At the r2SCAN+rVV10 level, In2Sn2O5 (P-4m2, no. 115) shows a formation energy of -1.55 eV/atom.
At the r2SCAN+rVV10 level, CoAuSe2 (R-3m, no. 166) (no spin) shows a density of 8.86 g/cm³, a cohesive energy of 3.80 eV/atom and a states at Fermi level of 0.068 per eV per atom.
According to HSE06, Fe2TaAl (Cm, no. 8) has a calculated band gap of 0.00 eV.
At the r2SCAN+rVV10 level, Cu2GaAl3P2Se4 (C2, no. 5) shows a volume of 21.1 Å³/atom.
At the r2SCAN+U level, Ac2NiCrO6 (C2/m, no. 12) shows a formation energy of -2.86 eV/atom.
According to r2SCAN+rVV10, Ca2Bi2(PO4)3Cl (P1, no. 1) has a formation energy of -2.52 eV/atom.
According to r2SCAN, BaAu3GaS4 (Pna21, no. 33) has a formation energy of -0.87 eV/atom.
At the HSE06 level, Ca2CoO4 (Fddd) shows a calculated least direct gap of 2.86 eV.
At the r2SCAN+U+rVV10 level, CoSnO4 (R-3m, no. 166) (remark: the magnetic order is undecided) shows a largest atomic moment of 1.54 μB, a magnetisation of 0.17 T and a lead of parallel spins over the best other order of 0.0 meV per magnetic atom.
According to derived from diffusion Monte Carlo on cohesion (with LDA's fixed nodes) and from the RPA on formation and cohesion (on r2SCAN's orbitals), CaAs2O6 (P-31m, no. 162) has a shortfall of the RPA's cohesive energy of 0.24 eV per atom.
According to r2SCAN+rVV10, Bi3GaSe6 (Pnma, no. 62) has a formation energy of -0.49 eV/atom.
At the r2SCAN+DMFT on the frontier bands at 600 K level, Ba2Sr5Ta4V2O21 (R32, no. 155) (bands: r2scan, kelvin: 600) shows an instantaneous local moment along one axis by DMFT on the frontier bands of 1.01 μB.
According to r2SCAN+U, LiFe(SO4)F (P21/c, no. 14) has a net magnetic moment of 0.00 μB/atom.
According to r2SCAN+U, NiCoIr2O6 (Pmn21) has a net magnetic moment of 0.03 μB/atom.
At the r2SCAN+rVV10 level, BiCrO3 (R3c) shows a largest atomic moment of 2.35 μB, a magnetisation of 0.00 T and a lead of parallel spins over the best other order of -27 meV per magnetic atom. Measurements on BiCrO3 (C2/c) find a saturation moment per atom of 0.01 μB (in a saturating field, approximate weak net moment of antiferromagnet, below 120 K). Measurements on BiCrO3 (C2/c) find an ordered moment of 2.55 μB (for Cr, by neutron diffraction).
According to PBEsol, the (0001) surface of Nb4Mn6CoSi (P-3m1) (no spin) has a work function of 4.00 eV.